zinc-blende BP (space group F-43m), +0.8% biaxial strain in the (001) plane by GFN1-xTB (tight binding) → strain energy per atom 1.605 meV atom⁻¹, average in-plane stress (σxx + σyy)/2 (tensile > 0) 2.658 GPa
InAlO3 (space group R32, rhombohedral), (0001) biaxial strain, ε = -0.5% by revPBE+D3(BJ) → strain energy per atom 0.653 meV atom⁻¹, average in-plane stress (σxx + σyy)/2 (tensile > 0) -2.036 GPa
Ca2Br3Cl (space group Pm, monoclinic), +1.2% strain applied along the [001] axis by revTPSS → effective mass of electrons 0.76 m₀
Pb3S2Se (space group P-3m1) by GW (G0W0 from PBE) → calculated smallest direct gap 0.626 eV
Zn2GeSiN4 (space group P21), +6.75% shear strain between [001] and [010] by DFT (PBE) (remark: doubtful) → direction-averaged hole mass mh (harmonic mean) 0.717 m₀
Mg3SeTe2 (space group I-4m2, tetragonal) by DFT (PBEsol) → εs 7.9
TiSiC2 (space group P3m1) by AM05 → calculated VBM–CBM gap 1.12 eV
TiNi (space group R-3m, rhombohedral), at 9 GPa by DFT-LDA → cell volume per atom 12.1 Å³ per atom; vs observed: TiNi (P21/m) at ambient pressure: volume 13.70 Å³/atom (diffraction)
MgZnO2 (space group Pmn21, orthorhombic), -2% strain applied along the [010] axis by HSE06@PBE → calculated VBM–CBM gap 3.57 eV; vs observed: Mg0.5Zn0.5O (alloy): band gap 4.5 eV (film)
cubic CoGe by LAK (remark: doubtful: it includes the strain energy of another functional's geometry) → formation energy per atom 0.16 eV per atom
Re2SSe3, 2D sheet, same cell size and shape as W2SSe3 by DFT (PBEsol) (remark: doubtful) → work function φ 4.33 eV
Y2InGaO6 (space group R3, rhombohedral) by HSE06 hybrid DFT → calculated VBM–CBM gap 4.54 eV
B2 TiZn (space group Pm-3m, cubic), (001) biaxial strain, ε = -1.6% by WC → strain energy per atom 1.820 meV atom⁻¹, average in-plane stress (σxx + σyy)/2 (tensile > 0) -0.992 GPa
WPtS4 (space group P-6m2, hexagonal), (0001) biaxial strain, ε = +2% by DFT (PBEsol) → calculated VBM–CBM gap 0.00 eV
HgZn5Te6 (space group Pm, monoclinic) by PBEsol+D3(BJ) (remark: doubtful: it includes the strain energy of another functional's geometry) → formation energy per atom -0.25 eV per atom
Ga3ScO6 (space group R32, rhombohedral) by DFT (PBEsol) → volumetric mass density 5.697 g/cm³, average nearest-neighbor distance 1.949 Å, a-axis lattice constant 5.080 Å, unit-cell edge length c 27.39 Å
Ga3PAs2 (space group P3m1) by HSE06 hybrid DFT → calculated VBM–CBM gap 1.43 eV
HfZr2TiN4 (space group Imm2, orthorhombic) by DFT (PBE) → formation energy per atom -1.66 eV per atom
H4SnN2F2 (space group C2/m), +1.5% shear strain between [001] and [010] by HSE06@PBE → calculated smallest direct gap 4.678 eV
YNbCoAu (space group Amm2, orthorhombic), +1.5% [001] uniaxial strain, lateral dimensions fixed by DFT-LDA → DOS near EF (about ±0.2 eV) 0.535 states/eV per atom, Fermi-surface average of vF 3.415 10⁵ m/s
Ta5MoC6 (space group C2/m), at 5 GPa by DFT (PBEsol) → distance from molybdenum to the furthest atom in its first coordination sphere 2.203 Å, ΔV/V0 -1.400 %
AlBN2 (space group P3m1, trigonal), -4.5% biaxial strain in (0001), no Poisson relaxation by DFT (PBEsol) (remark: without LO-TO splitting) → maximum zone-center phonon frequency (no LO-TO splitting) 1074 cm-1
HfZr3C4 (space group Pm-3m, cubic) by r2SCAN meta-GGA → a-axis lattice constant 4.693 Å, volumetric mass density 8.036 g/cm³, average nearest-neighbor distance 2.347 Å, distance from hafnium to the closest atom in its first coordination shell 2.347 Å, distance from hafnium to the furthest atom in its first coordination sphere 2.347 Å
Hf4PtZn (space group C2/m, monoclinic), same cell size and shape as Hf4PtCd by DFT-LDA → calculated VBM–CBM gap 0.00 eV